Calculated properties

1. GaN: HSE calculated widest gap in the density of states around E_F 3.211 eV, calculated HOMO-LUMO energy gap ΔE_HL 3.211 eV; vs experiment: band gap = 3.4 eV (wurtzite, optical)
2. Hf2PtS4Se2 [P3m1]: MN15 calculated widest gap in the density of states around E_F 2.541 eV, calculated HOMO-LUMO energy gap ΔE_HL 2.541 eV
3. thortveitite-type Sc2Ge2O7: r²SCAN calculated widest gap in the density of states around E_F 5.072 eV, calculated HOMO-LUMO energy gap ΔE_HL 5.072 eV
4. Tl2YRbCl6 [R3, #146], neutral interstitial Y (Y_i), 30 atoms/cell: DD-r2SCANH calculated widest gap in the density of states around E_F 3.349 eV, calculated HOMO-LUMO energy gap ΔE_HL 1.766 eV, M_tot per cell 1 μ_B, maximum site-projected spin moment 0.216 μ_B
5. Nb2LiNaSe4 [P-3m1, #164], neutral Na-site vacancy (V_Na), 32 atoms/cell: HSE calculated widest gap in the density of states around E_F 0.894 eV, calculated HOMO-LUMO energy gap ΔE_HL 0.000 eV
6. In2Si2O7 [Fd-3m], Au substituting for Si, 1 in 8: HSE calculated widest gap in the density of states around E_F 2.042 eV, calculated HOMO-LUMO energy gap ΔE_HL 2.042 eV, M_tot per cell 1 μ_B, maximum site-projected spin moment 0.380 μ_B
7. Sn2PbMgTe4 [P2/m, #10], neutral Te-site vacancy (V_Te) (next to 1 Mg, 2 Pb and 3 Sn), 32 atoms/cell: GW (G0W0@r2SCAN) calculated widest gap in the density of states around E_F 0.285 eV, calculated HOMO-LUMO energy gap ΔE_HL 0.285 eV
8. Zn2CdBeS4 [Cm, #8], neutral S-site vacancy (V_S) (site 6 of 8), 32 atoms/cell: HSE calculated widest gap in the density of states around E_F 2.255 eV, calculated HOMO-LUMO energy gap ΔE_HL 2.255 eV
9. In2AlF5 [C2/c]: PBE0 calculated widest gap in the density of states around E_F 3.636 eV, calculated HOMO-LUMO energy gap ΔE_HL 3.636 eV
10. PtSn3S5Se3 [Pm, #6], S-site Cl (Cl_S) (site 1 of 5), 1-in-10 replacement: DFT-LDA calculated widest gap in the density of states around E_F 0.499 eV, calculated HOMO-LUMO energy gap ΔE_HL 0.000 eV
11. Ga5In2As6Sb [Imm2, #44], neutral Ga antisite on the As site (Ga_As) (site 4 of 6), 28 atoms/cell: HSE12s (remark: doubtful: the moment doesn't fit the electron count, so bands are partly filled on this k-mesh) calculated widest gap in the density of states around E_F 0.297 eV, calculated HOMO-LUMO energy gap ΔE_HL 0.000 eV, M_tot per cell 1.25 μ_B, maximum site-projected spin moment 0.244 μ_B
12. V2CaO6 [C2/m, #12]: HSE calculated widest gap in the density of states around E_F 4.598 eV, calculated HOMO-LUMO energy gap ΔE_HL 4.598 eV
13. CuAsO4 [C2/c, #15], O-site N (N_O) (site 2 of 2), 6.25% N substitution: LC-ωPBE calculated widest gap in the density of states around E_F 7.716 eV, calculated HOMO-LUMO energy gap ΔE_HL 7.716 eV, M_tot per cell 1 μ_B, maximum site-projected spin moment 0.797 μ_B
14. hexagonal GeSb4Te7 [P-3m1]: HSE calculated widest gap in the density of states around E_F 0.540 eV, calculated HOMO-LUMO energy gap ΔE_HL 0.540 eV; vs experiment: GeSb4Te7 (amorphous): optical gap = 0.5 eV (film, optical transmission)
15. post-perovskite MgSiO3, Si-site Sn (Sn_Si), 1-in-12 replacement: HISS calculated widest gap in the density of states around E_F 7.691 eV, calculated HOMO-LUMO energy gap ΔE_HL 7.691 eV; vs experiment: undoped MgSiO3 (enstatite, Pbca): band gap = 8.8 eV (300 K, normal-incidence specular reflectance)
16. P2WO8 [P-1], S substituting for O (site 4 of 6), 1 in 32: HSE calculated widest gap in the density of states around E_F 3.047 eV, calculated HOMO-LUMO energy gap ΔE_HL 3.047 eV